C6H13N15O5 (P-1): theory against experiment

Volume
- calculated, r2SCAN+rVV10: 8.8 Å³/atom
- measured: 9.20 Å³/atom (140 K, diffraction)